Ga2AlPAs2 (Imm2); GFN1-xTB (tight binding); mean atomic volume: 22.7 Å³ per atom
hexagonal-diamond Ge (P63/mmc), +2.4% biaxial strain in the (10-10) plane; PBE; E_strain: 12.03 meV/atom; mean biaxial stress (tension positive): 3.173 GPa
2H-ZnS, initialized in the wurtzite phase; LDA (remark: doubtful: it includes the strain energy of another functional's geometry); ΔE relative to Cm: 1.93 meV/atom
EuGeN2 (P3m1), using the EuSiN2 cell parameters; SCAN; magnetic moment per atom: 1.73 Bohr magnetons per atom
Ga5AlAs6 (R3); PBE; formation energy per atom: -0.36 eV/atom
Si3C (R3m), uniaxially strained by -4.5% along [1-100], zero transverse strain; GFN1-xTB (tight binding); DOS near EF (about ±0.2 eV): 0.157 states/eV per atom; mean Fermi velocity ⟨vF⟩: 4.119 10⁵ m/s; E_strain: 20.86 meV/atom; uniaxial stress (+ tensile, − compressive): -9.188 GPa
In6NP3Sb2 (P3m1); PBE; mean atomic volume: 27.7 Å³ per atom
ZnSn3O4 (Pmm2), (001) plane strained biaxially by +1%; PBE+D3(BJ); calculated energy gap: 0.72 eV
InB3N2As2 (R3m); PBEsol; mean atomic volume: 12.3 Å³ per atom
NiSbS3, 2D slab; HSEsol (remark: doubtful: a missing or small moment may come from starting with too little spin, or none); electron affinity (EA): 4.67 eV
TeO3 (R-3c); PBE (remark: without LO-TO splitting); ω_max(Γ): 651 cm-1
B4N3P (Cm), (001) plane strained biaxially by -0.75%; PBEsol; static dielectric constant ε0: 9.0
Ru2LaP2 (I4/mmm); PBEsol; ρ0λ along c: 8.262 10⁻¹⁶ Ω m²
orthorhombic TiLaO3 (Pnma), (001) plane strained biaxially by -0.75%; PBEsol (remark: doubtful: the average over energy may be far from the value at the Fermi level itself, and can even change the other way); DOS near EF (about ±0.4 eV): 0.429 states/eV per atom
PdPtFe2 (I4/mmm); PBEsol; DOS near EF (about ±0.2 eV): 0.638 states/eV per atom; mean Fermi velocity ⟨vF⟩: 4.433 10⁵ m/s; spin polarisation in the vicinity of the Fermi level: -44.55 %; max. atomic spin moment ms: 2.872 μ_B
Mg3H4O5 (P-3m1), uniaxial strain ∥ [1-100]: +1.6%; PBE+D3(BJ); lattice parameter a: 3.124 Å; lattice parameter c: 11.86 Å; ρ: 2.627 g/cm³; mean distance to the closest neighbouring atom: 1.344 Å; smallest first-neighbour distance of oxygen: 0.969 Å; d_max from O to its first coordination shell: 2.193 Å
VAsBr, 2D slab; PBE (remark: doubtful: the smearing may have much effect on the result); electron affinity (EA): 3.90 eV
Au2Ba3 (R-3), (0001) plane strained biaxially by +1%; PBEsol; lattice parameter a: 10.05 Å; lattice parameter c: 18.66 Å; ρ: 7.382 g/cm³; mean distance to the closest neighbouring atom: 3.279 Å; smallest first-neighbour distance of gold: 3.190 Å; d_max from Au to its first coordination shell: 3.860 Å
Mg2STe (P3m1), -2% biaxial strain in the (0001) plane; PBEsol; lowest Γ-point phonon frequency excluding acoustic modes (imaginary reported as negative): 24.94 cm-1; ε∞ (isotropic average): 5.100; polarization-averaged long-wavelength refractive index: 2.258
alpha-Sn; LDA (remark: without LO-TO splitting); ω_max(Γ): 196 cm-1 [measured: Sn (diamond cubic (alpha-Sn), Fd-3m): highest zone-centre phonon 198 cm⁻¹ (film, 300 K, Raman spectroscopy)]
ordered NbAs0.5P0.5 (Cc), (001) plane strained biaxially by -1.6%; PBEsol; E_strain: 9.359 meV/atom; mean biaxial stress (tension positive): -5.662 GPa
ScFeLa2O6 (P4/mmm), at 5 GPa; PBEsol; volume change: -2.530 %
A15 V3Ge (Pm-3n), +1.5% uniaxial strain along [001]; LDA; DOS near EF (about ±0.2 eV): 1.447 states/eV per atom
Ta2O5 (Pmm2), uniaxial strain ∥ [010]: +0.8%; PBE; E_strain: 0.407 meV/atom; uniaxial stress (+ tensile, − compressive): 1.531 GPa